Calculated properties

We ran SCAN on magnesium titanate in Pm-3m, no. 221 and found that its electron effective mass is 0.34 m₀.
When GeSi11 in Cm, no. 8 (+3.6% biaxial strain in the (001) plane) is calculated with Tersoff (force field), the average volume per atom is 21.1 Å^3/atom.
We ran rev-vdW-DF2 on NbWTe4 in Cm and found that its ρ is 8.435 g/cm3, its mean NN distance is 2.746 Å, its a-axis lattice constant is 13.86 Å, its b lattice parameter is 3.621 Å, its c-axis lattice parameter is 6.250 Å and its interaxial angle β in the conventional cell is 98.80 degrees.
We ran HSE06@PBE on SnGeSiN4 in Pm, no. 6 (-2% biaxial strain in the (001) plane) and found that its computed energy band gap is 2.90 eV.
We ran GFN1-xTB (tight binding) on SnGe2 in P3m1 and found that its VRH shear modulus G is 24.65 GPa, its polycrystalline Young's modulus (Hill) is 65.62 GPa, its elastic stiffness coefficient c11 is 97.78 GPa, its elastic stiffness coefficient c12 is 48.73 GPa, its elastic stiffness coefficient c13 is 44.65 GPa and its elastic stiffness coefficient c33 is 112.3 GPa.
When tetragonal Nb5Ge3 is calculated with GGA-PBE, the electronic density of states near the Fermi level (within about 0.4 eV) is 0.575 states/eV per atom.
When ordered Si0.5Ge0.5 in P6_3/mmc, no. 194 is calculated with MACE-MPA-0 (machine-learned potential), the VRH shear modulus G is 21.51 GPa, the polycrystalline Young's modulus (Hill) is 59.01 GPa, the total energy with respect to the P-3m1 structure is 329.3 meV/atom, the isotropic Poisson ratio (VRH) is 0.372, the longitudinal acoustic velocity (polycrystalline average) is 4.810 km/s and the polycrystalline transverse sound velocity is 2.174 km/s.
When ordered In0.5Ga0.5N in P3m1, no. 156 (+3% biaxial strain in the (11-20) plane) is calculated with GGA-PBE, the strain component in the direction normal to (11-20) is -1.910 %.
We ran GGA-PBEsol on a nanosheet of In4AlGaSe6 (indium aluminum gallium selenide) (remark: doubtful) and found that its ionization potential (IP) is 5.98 eV.
When FeNiB2 in Amm2 (-1.2% uniaxial strain along [010]) is calculated with LDA, the electronic density of states near the Fermi level (within about 0.2 eV) is 0.488 states/eV per atom, the average Fermi velocity is 2.330 10⁵ m/s, the spin polarization around the Fermi energy is -0.70 %, the largest atomic spin magnetic moment is 0.427 Bohr magnetons, the E(ε) − E(0) is 0.787 meV/atom and the uniaxial stress (tension positive) is -2.966 GPa.
When Li2PbTiO4 (lithium lead titanium oxide) in I-4m2, no. 119 (at 2 GPa) is calculated with GGA-PBEsol (remark: doubtful: the gap is so narrow that the bands may be inverted), the electron effective mass is 0.78 m₀.
We ran GW (G₀W₀@PBE) on half-Heusler YNiBi in F-43m and found that its computed energy band gap is 0.71 eV.
We ran PET-MAD-S 1.6 (machine-learned potential) on TiTa2Si6 (titanium tantalum silicide) in C222, no. 21 (+1.6% uniaxial strain along [100]) and found that its average volume per atom is 14.3 Å^3/atom.
We ran PBE+U on KMnF5 (potassium manganese fluoride) in Cmce, no. 64 and found that its largest atomic spin magnetic moment is 2.950 Bohr magnetons.
When cubic sodium tantalate is calculated with GGA-PBE, the average volume per atom is 12.6 Å^3/atom. Experiment gives it a volume of 12.15 Å³/atom (diffraction).
When Re3B (rhenium boride) in Cmcm, no. 63 (-1.5% uniaxial strain along [100]) is calculated with BLYP, the electronic density of states near the Fermi level (within about 0.2 eV) is 0.532 states/eV per atom.
We ran r²SCAN on Ba3CrN3 in P63/m (at 5 GPa) and found that its electronic density of states near the Fermi level (within about 0.4 eV) is 0.204 states/eV per atom.
We ran r²SCAN on Sr3Tc2O8 (strontium technetium oxide) in R-3m, no. 166 and found that its ΔEf is -2.30 eV per atom.
We ran vdW-DF2 on LiNbO3-type lithium tantalate and found that its computed energy band gap is 3.72 eV. Experiment gives LiTaO3 (R3c) a band gap of 4.53 eV (powder, diffuse reflectance).
We ran PET-OMAD-S (machine-learned potential) on B2NP in R3m, no. 160 (-2.4% biaxial strain in the (0001) plane) and found that its E(ε) − E(0) is 14.89 meV/atom and its average in-plane normal stress (+ tensile, − compressive) is -11.68 GPa.
When the Mn-Fe compound MnFe in P4/mmm, no. 123 is calculated with MACE-MPA-0 (machine-learned potential), the lowest q = 0 optical phonon frequency ν_opt (minus sign if imaginary) is 78.92 cm⁻¹.
We ran GGA-PBE on Mg5HgS3Te3 in P3m1, no. 156 and found that its average volume per atom is 29.0 Å^3/atom.
We ran PET-OMat-S (machine-learned potential) on MnCuZnAl in P4mm (remark: without LO-TO splitting) and found that its top zone-centre optical mode is 319 cm⁻¹.
When MnW2Si (manganese tungsten silicide) in Fm-3m, no. 225 is calculated with MACE-MPA-0 (machine-learned potential) (remark: not the ground state), the elastic stiffness coefficient c11 is 191.2 GPa, the elastic stiffness coefficient c12 is 220.2 GPa and the elastic stiffness coefficient c44 is 38.40 GPa.